C20H19F (P-1): calculated and measured properties

### Volume
| source | value | notes |
|---|---|---|
| lab | 9.25 Å³/atom | 296 K, diffraction |
| r2SCAN+rVV10 | 8.53 Å³/atom | calculated |